When Ir9O (Pmmn) is calculated with DFT-r2SCAN, the V/N is 14.4 Å³ per atom.
We ran HSEsol on Ba₃PtO₄ (Cmm2) and found that its V/N is 18.0 Å³ per atom.
We ran r²SCAN+D4 on AlRhTe₄ (P2/m) and found that its V/N is 25.3 Å³ per atom.
We ran DFT-r2SCAN on Ba₈Ru₇O₂₄ (P3̄m1) and found that its V/N is 13.9 Å³ per atom.
We ran DFT-r2SCAN on Mn₂Co₃IrSi₂ (Pn3̄m) and found that its V/N is 11.7 Å³ per atom.
We ran r²SCAN+rVV10 on In₄Sb₃Te (P3m1) and found that its V/N is 34.7 Å³ per atom.
When RbBa₂Sr₂Ca₂H₅S₄ (Ccce) is calculated with DFT-r2SCAN, the V/N is 23.3 Å³ per atom.
When Ti₂W₇N₁₀ (P4/mbm) (non-spin-polarized) is calculated with DFT-r2SCAN, the V/N is 11.0 Å³ per atom.
When Ti4Sn14IrSbO40 (P-1) is calculated with r²SCANh, the V/N is 11.6 Å³ per atom.
We ran r²SCAN+rVV10 on ScIn₂W₄N₆ (R3̄m) and found that its V/N is 12.0 Å³ per atom.
We ran r²SCAN+rVV10 on CaBiN (Pbcm) and found that its V/N is 21.0 Å³ per atom.
We ran DFT-r2SCAN on SnGe2Se6 (I-42d) and found that its V/N is 29.8 Å³ per atom.
When AgIO₄ (I4₁/a) is calculated with DFT-r2SCAN, the V/N is 14.2 Å³ per atom. As measured, it has a volume of 14.51 Å³/atom (diffraction).
We ran DFT-r2SCAN on NiAuGa4 (P4/mmm) and found that its V/N is 16.7 Å³ per atom.
We ran DFT-r2SCAN on Ga₂₇As₂₅N₂ (P1) and found that its V/N is 21.7 Å³ per atom.
We ran r²SCAN+rVV10 on ordered Cs₀.₅Li₀.₅Sn (P6₃/mmc) and found that its V/N is 37.2 Å³ per atom.
When LiMo₃B₈ (C2/m) is calculated with DFT-r2SCAN, the V/N is 8.5 Å³ per atom.
When LaSc₇In₈F₄₈ (R3) is calculated with r²SCAN0, the V/N is 16.1 Å³ per atom.
We ran DFT-r2SCAN on ThRh2As (Pnma) and found that its V/N is 18.5 Å³ per atom.
When SrSiBH (P3m1) is calculated with DFT-r2SCAN, the V/N is 14.5 Å³ per atom.
We ran DFT-r2SCAN on Mn₇Si₂B₆ (Pmmn) and found that its V/N is 8.9 Å³ per atom.
We ran r²SCAN+rVV10 on AgCdBeAlS4 (I-4) and found that its V/N is 19.8 Å³ per atom.
We ran DFT-PBEsol on Hf₃Os₂Pd₂ (I4/mmm) and found that its V/N is 16.6 Å³ per atom.
When RaBa(O₂)₂ (Pnma) is calculated with r²SCAN+rVV10, the V/N is 17.2 Å³ per atom.
When AgMg₃Pd(PO₄)₃ (C2/c) is calculated with r²SCAN+rVV10, the V/N is 11.1 Å³ per atom.
We ran DFT-r2SCAN on CaAl2O4 (P21/m) and found that its V/N is 10.8 Å³ per atom. Measurements on CaAl2O4 (P21/c) find a volume of 12.73 Å³/atom (diffraction).
When Cr8Se13 (P3) is calculated with DFT-r2SCAN, the V/N is 20.3 Å³ per atom.
We ran HSE06+D3 on H6Si2C2O3 (P321) and found that its V/N is 12.5 Å³ per atom.
When Mg₇Pt₈Tl (P4/mmm) is calculated with DFT-r2SCAN, the V/N is 15.8 Å³ per atom.
We ran DFT-r2SCAN on Pd2Zn5 (Ibam) and found that its V/N is 14.4 Å³ per atom.
We ran DFT-r2SCAN on KNaTa₂O₆ (R3m) and found that its V/N is 12.5 Å³ per atom.
We ran HSE06+D3 on Zn₉O₈(OH)F (Pnma) and found that its V/N is 11.2 Å³ per atom.